DFT results

ordered Ge₀.₁₂₅Si₀.₈₇₅ (#160), (0001) plane strained biaxially by -1.6%; AM05; calculated smallest direct gap 1.508 eV
Cu2 S1 (#63); DFT-PBE; bulk modulus 50 GPa
AuMgPb8 (C222); MACE-MPA-0 (machine-learned potential) (remark: without LO-TO splitting); highest zone-center phonon frequency 196 cm-1
ordered Hf₀.₂₅Zr₀.₂₅Ti₀.₅O₂ (#82); GW (G0W0 from PBE); calculated smallest direct gap 5.047 eV
Hf2 Nb1 O8 Zr1 (#38); revTPSS (remark: doubtful: it includes the strain energy of another functional's geometry); formation energy -3.19 eV/atom
Mo1 Ru9 (#187), (0001) plane strained biaxially by -0.5%; DFT-PBE; density of states within about 0.2 eV of the Fermi level 0.855 states/eV per atom
Cd1 O4 Sc2 (#82); DFT-r2SCAN; mean electron effective mass 0.60 m_e
ordered ZnSn₀.₅Ge₀.₅N₂ (#7), +2% axial strain in the [100] direction; DFT-PBEsol; longest distance from Ge to its first shell of neighbours 1.906 Å; mean transverse strain -0.433 %
ordered In₀.₅Ga₀.₅S₀.₂₅Se₀.₇₅ (#156), -2% axial strain in the [112̄0] direction; PBEsol+D3; calculated smallest direct gap 0.513 eV
Ir3 O8 Ti1 (#65); SevenNet-0 (machine-learned potential) (remark: without LO-TO splitting); highest zone-center phonon frequency 690 cm-1
Lu1 O3 Y1 (#156), in the LaYO₃ lattice; DFT (LDA); mean distance to the nearest neighbour 2.286 Å; mean distance from the Lu site to its 7 nearest neighbours 2.410 Å
ordered Si₀.₁₂₅Ge₀.₈₇₅ (#156); DFT-PBEsol; formation energy 0.01 eV/atom
Al5 Co2 Cu2 Ni1 (#99), (001) plane strained biaxially by +1.5%; SevenNet-l3i5 (machine-learned potential); volume 12.6 Å³/atom
Co2 Ir1 Si6 (#71); MACE-MPA-0 (machine-learned potential); lowest optical phonon at the zone centre (negative if imaginary) 95.32 cm⁻¹
ordered Ga₀.₅Al₀.₅As₀.₅Sb₀.₅ (#156), -1.6% axial strain in the [0001] direction; DFT-PBE; volume 26.4 Å³/atom
B2 NiAl (#221), (001) plane strained biaxially by -1%; MEAM (force field); energy relative to the unstrained cell 1.461 meV/atom; mean in-plane stress, positive in tension -2.147 GPa
As1 Sb3 (#8), (100) plane strained biaxially by +0.5%; rVV10; volume 31.4 Å³/atom
N2 Rb1 Sc1 Zn1 (#115); DFT-PBE (remark: without LO-TO splitting); highest zone-center phonon frequency 471 cm-1
P2 Y1 (#191); LDA+SOC; density of states within about 0.2 eV of the Fermi level 0.403 states/eV per atom; mean Fermi velocity 9.345 10⁵ m/s
N1 Nb1 (#109), -2.25% (001) biaxial strain, out-of-plane dimension fixed; PBE0@PBE; calculated smallest direct gap 1.963 eV
CsCl-type MnAu, (111) plane strained biaxially by -3%; AM05; density of states within about 0.4 eV of the Fermi level 0.588 states/eV per atom
SnGe (F-43m); DFT-r2SCAN; transverse speed of sound in a polycrystal 2.561 km/s; elastic Debye temperature 275.6 K
As1 Cl2 Ge1 K1 (#187), pressurized to 1.5 GPa; LAK; volume 28.0 Å³/atom
rock-salt LiCl (Fm-3m); DFT-HSE06; calculated band gap 7.87 eV; vs expt.: band gap = 9.5 eV (rock-salt, approximate)
delta-HfN, (001) plane strained biaxially by +2.25%; MACE-MPA-0 (machine-learned potential); lowest optical phonon at the zone centre (negative if imaginary) 360.4 cm⁻¹
C1 Si1 (#194); PET-OMAD-S (machine-learned potential); volume 8.3 Å³/atom; vs expt.: C1 Si1 (R3m): volume = 10.34 Å³/atom (diffraction)
Mn1 P1 Pt1 (#189); rev-vdW-DF2; net magnetic moment 1.01 μB/atom
PbCaTa2O6 (P4/mmm), at 8 GPa; optB88-vdW; density of states within about 0.2 eV of the Fermi level 0.374 states/eV per atom
Cd1 Pb1 S2 (#156), pressurized to 4 GPa; PBE0@PBE; calculated band gap 2.19 eV
rock salt SnSb, (001) plane strained biaxially by +3%; DFT (LDA); density of states within about 0.2 eV of the Fermi level 0.485 states/eV per atom; mean Fermi velocity 12.73 10⁵ m/s; energy relative to the unstrained cell 22.95 meV/atom; mean in-plane stress, positive in tension 3.995 GPa
Ga3 N6 Sc2 Y1 (#6); DFT-PBEsol; mean distance from the Y site to its 6 nearest neighbours 2.308 Å
Pd1 Pt3 Si4 (#6); DFT-r2SCAN; density of states within about 0.2 eV of the Fermi level 0.214 states/eV per atom